Ca2NCl (R-3m, rhombohedral), O_N, 1 in every 7 substituted / PBEsol / calculated widest gap near the Fermi level: 2.175 eV / calculated gap between filled and empty levels: 0.000 eV
ordered Si0.5Ge0.4375Sn0.0625 (Cm, monoclinic) / HSE06 / calculated widest gap near the Fermi level: 0.687 eV / calculated gap between filled and empty levels: 0.687 eV
B3 ZnO / HSE06@PBE / calculated widest gap near the Fermi level: 2.356 eV / calculated gap between filled and empty levels: 2.356 eV; vs observed: band gap 3.27 eV (zinc blende)
SnSi4C5 (R3m), B substituting for C (site 5 of 5), 6.67% B / GFN1-xTB (tight binding) / calculated widest gap near the Fermi level: 1.330 eV / calculated gap between filled and empty levels: 0.000 eV
willemite-II Si3N4 (I-43d) / mBJ / calculated widest gap near the Fermi level: 5.479 eV / calculated gap between filled and empty levels: 5.479 eV; vs observed: Si3N4 (amorphous): band gap 5.0 eV (298 K)
Sn3Se2S4, Ga_Sn (site 1 of 2) in a sheet, 1 in every 12 substituted / r²SCAN / calculated widest gap near the Fermi level: 1.467 eV / calculated gap between filled and empty levels: 0.000 eV
beta-cristobalite SiO2 (I-42d, tetragonal), Va_Si⁰, 24-atom supercell at +1% (001) epitaxial strain / PBE / calculated widest gap near the Fermi level: 4.351 eV / calculated gap between filled and empty levels: 0.398 eV; vs observed: undoped SiO2 (quartz, P3121): band gap 9.0 eV (approximate)
GaAl4P4As (Cm) / HSE06 / calculated widest gap near the Fermi level: 2.167 eV / calculated gap between filled and empty levels: 2.167 eV
orthorhombic LaTaO4 / HSE06 / calculated widest gap near the Fermi level: 4.869 eV / calculated gap between filled and empty levels: 4.869 eV
GeSi2N4 (Pm), S substituting for N (site 5 of 8), 6.25% S / PBEsol / calculated widest gap near the Fermi level: 2.108 eV / calculated gap between filled and empty levels: 0.000 eV
rock-salt LiF, Va_F⁰, 32 atoms/cell / PBE / calculated widest gap near the Fermi level: 5.768 eV / calculated gap between filled and empty levels: 1.417 eV; vs observed: undoped LiF (NaCl structure, Fm-3m): band gap 13.6 eV
TlAlF4 (I4/mcm, tetragonal), Ge_Al, 1 in every 4 substituted / LDA / calculated widest gap near the Fermi level: 2.396 eV / calculated gap between filled and empty levels: 0.105 eV
BN (P-6m2, hexagonal) / mBJ / calculated widest gap near the Fermi level: 5.906 eV / calculated gap between filled and empty levels: 5.906 eV; vs observed: optical gap 6.04 eV (deep-UV cryogenic micro-photoluminescence of the exciton)
WMo3SeTe7 (P3m1) / r2SCAN+rVV10 / calculated widest gap near the Fermi level: 0.435 eV / calculated gap between filled and empty levels: 0.435 eV
ordered MoS0.5Se1.5 (P3m1, trigonal) / HSE06 / calculated widest gap near the Fermi level: 1.183 eV / calculated gap between filled and empty levels: 1.183 eV
HfTi2GeO8 (P2/m), neutral Ge-on-Ti antisite, 24-atom cell / B3LYP / calculated widest gap near the Fermi level: 3.628 eV / calculated gap between filled and empty levels: 3.628 eV
CdInGaO4 (Imma), N substituting for O (next to 1 Cd, 1 Ga and 2 In), 1 in 16 / PBE / calculated widest gap near the Fermi level: 0.315 eV / calculated gap between filled and empty levels: 0.000 eV
AlBN2 (P3m1), under -2% of biaxial strain in the (0001) plane (on the ordered crystal's own axes) / r²SCAN / calculated widest gap near the Fermi level: 4.144 eV / calculated gap between filled and empty levels: 4.144 eV
RbKTiCl6 (F-43m), neutral K-on-Rb antisite, 36-atom cell / HSE06 / calculated widest gap near the Fermi level: 3.427 eV / calculated gap between filled and empty levels: 3.427 eV
SnSi3C4 (P-43m), P substituting for Sn, 1 in 4 / PBE0 / calculated widest gap near the Fermi level: 2.254 eV / calculated gap between filled and empty levels: 0.000 eV
Zr3HfO8 (Amm2), neutral Hf-on-Zr antisite (site 2 of 2), 24-atom cell / PBE / calculated widest gap near the Fermi level: 4.155 eV / calculated gap between filled and empty levels: 4.155 eV
ordered Hf0.5Ti0.5GeO4 (Immm, orthorhombic), Hf_Ge⁰, 36 atoms/cell / PBE / calculated widest gap near the Fermi level: 1.724 eV / calculated gap between filled and empty levels: 1.724 eV
Zn2Ti3O8 (R-3m, rhombohedral), Zn_Ti⁰, 26 atoms/cell / LDA / calculated widest gap near the Fermi level: 1.387 eV / calculated gap between filled and empty levels: 0.000 eV
HfGeO4 (Cmmm, orthorhombic), Va_O⁰ (next to 1 Ge and 2 Hf), 24 atoms/cell / HSE06@PBE / calculated widest gap near the Fermi level: 2.962 eV / calculated gap between filled and empty levels: 2.962 eV